Simulation summary

When ordered SnS1.25Se0.75 in No. 160 (+0.8% biaxial strain in the (0001) plane) is calculated with LDA, the relative change in the (0001) interplanar spacing is -0.374 %. As measured, Bi (R-3m) has a volume of 35.07 Å³/atom (78 K, diffraction). We ran PBEsol+SOC on elemental bismuth (Bi) in No. 225 and found that its cell volume per atom is 30.9 Å³ per atom. We ran r2SCAN on GeBi2Sb2Se7 in No. 156 (+4.5% shear strain between [1-100] and [0001]) and found that its calculated E_gap is 0.27 eV. When ordered SnSe0.5Te0.5 in No. 123 (at 1.5 GPa) is calculated with PET-OMat-S (machine-learned potential), the elastic stiffness c44 is 8.87 GPa, the νH is 0.318, the vL (polycrystal) is 3.571 km/s, the S-wave velocity of the polycrystalline material is 1.846 km/s and the θD from elastic constants is 199.1 K. When WTaS2Se2 in P3m1 is calculated with rev-vdW-DF2, the cell volume per atom is 19.9 Å³ per atom. We ran PBEsol on ferroelectric LiTaO3 in R3c (-4.5% biaxial strain in the (0001) plane) and found that its relative change in the (0001) interplanar spacing is 3.003 %. When Ga2SeTe2 in No. 166 is calculated with PBE+D3(BJ), the cell volume per atom is 24.2 Å³ per atom. We ran r2SCAN on Cu2NiCrF7 in No. 74 and found that its largest atomic spin magnetic moment is 2.920 Bohr magnetons. We ran PBEsol on HfSn2SiO8 in Cmmm and found that its lattice parameter along the a axis is 6.530 angstrom, its cell length b is 6.586 angstrom, its lattice constant c is 6.178 angstrom, its mass density is 7.149 g cm⁻³, its mean NN distance is 1.915 angstrom and its shortest Sn–neighbor distance in the first coordination shell is 2.050 angstrom. When SrCaMg4 in P63mc (-1.5% biaxial strain in the (0001) plane) is calculated with PBEsol, the calculated E_gap is 0.00 eV. We ran SevenNet-l3i5 (machine-learned potential) on LiBiCr4O8 in I-4m2 (+2.4% uniaxial strain along [100]) and found that its cell volume per atom is 11.9 Å³ per atom. As measured, ZrCoH3 (Cmcm) has a = 3.527, b = 10.463, c = 4.343 Å (powder, 298 K, diffraction, on the paper's own axes) and a density of 6.5 g/cm³. When ZrCoH3 in Cmcm is calculated with PBEsol, the lattice parameter along the a axis is 3.510 angstrom, the cell length b is 10.28 angstrom, the lattice constant c is 4.229 angstrom, the mass density is 6.669 g cm⁻³ and the mean NN distance is 1.729 angstrom. When SrSnZr2O6 in No. 123 (at 4 GPa) is calculated with PBEsol, the calculated minimum direct band gap is 2.943 eV. We ran rVV10 on Pb2Ge2Se2TeS in Pm and found that its enthalpy of formation is -0.33 eV/atom. We ran r2SCANh on SnZnS2 in No. 187 and found that its calculated minimum direct band gap is 1.500 eV. In the lab, AlN (wurtzite, P63mc) at ambient pressure shows a band gap of 6.02 eV (298 K). When 2H-aluminium nitride (at 9 GPa) is calculated with r2SCAN+D4, the calculated E_gap is 5.30 eV.